First-principles data

Q: What does LDA give for a (100)-oriented α-KHF₂ surface (5.6 Å slab)?
A: The ionization potential is 8.79 eV.

Task: estimate the LDA result for the (001) surface of GeO2 [Pa-3] (9.5 Å film).
Answer: ionization potential 7.75 eV

Q: What does GGA-PBEsol give for a (110)-oriented GaP surface (5.8 Å slab)?
A: The ionization potential is 5.44 eV.
Experimentally, it has an ionisation energy of 6.01 eV ((110) face).

Q: What does r2SCAN+D3(BJ)-ATM give for a (110)-oriented Sc₃Y₂N₅ surface [I4/mmm, #139] (7.1 Å slab)?
A: The ionization potential is 3.35 eV.

Task: estimate the GGA-PBE result for a (010)-oriented Sr₂HfO₄ surface [Pbam, #55] (10.3 Å slab).
Answer: ionization potential 4.36 eV

Q: What does LAK give for a (100)-oriented InGaS₂ surface [Pmn2₁, #31] (5.7 Å slab)?
A: The ionization potential is 5.92 eV.

Q: What does GGA-PBE give for a (11-20)-oriented MgCdSe₂ surface [P3m1, #156] (6.5 Å slab)?
A: The ionization potential is 5.97 eV.

Task: estimate the optB88-vdW result for a sheet of WMoSe4 [Pmma] (2 layers).
Answer: ionization potential 5.36 eV

Q: What does r²SCAN give for a (001)-oriented rock-salt BaS surface (9.6 Å slab)?
A: The ionization potential is 4.37 eV.
Experimentally, BaS (cubic, Fm-3m) has an ionisation energy of 4.9 eV (298 K, photoelectric threshold).

Q: What does GGA-PBE give for a (0001)-oriented GeS₂ surface [P3₂21, #154] (9.2 Å slab)?
A: The ionization potential is 6.39 eV.

Task: estimate the revPBE+D3(BJ) result for a sheet of AlBP2.
Answer: ionization potential 5.19 eV

Q: What does GGA-PBEsol give for a sheet of PbSb₂Te₄?
A: The ionization potential is 5.06 eV.

Q: What does r²SCAN give for a sheet of MoSSe?
A: The ionization potential is 5.82 eV.

Q: What does HSE06@PBE give for a (10-10) film of ZnO (approximately 11 Å thick, with Mg on the outermost Zn sites)?
A: The ionization potential is 6.64 eV.

Q: What does GGA-PBE give for a neutral Sn-on-Mg antisite defect in a sheet of Mg₂SnBr₆ (calculated in a cell of 27 atoms)?
A: The ionization potential is 6.28 eV.

Q: What does rVV10 give for a sheet of SnGeSe₂ [Pmc2₁, #26] (layer number N = 1) (remark: doubtful)?
A: The ionization potential is 4.92 eV.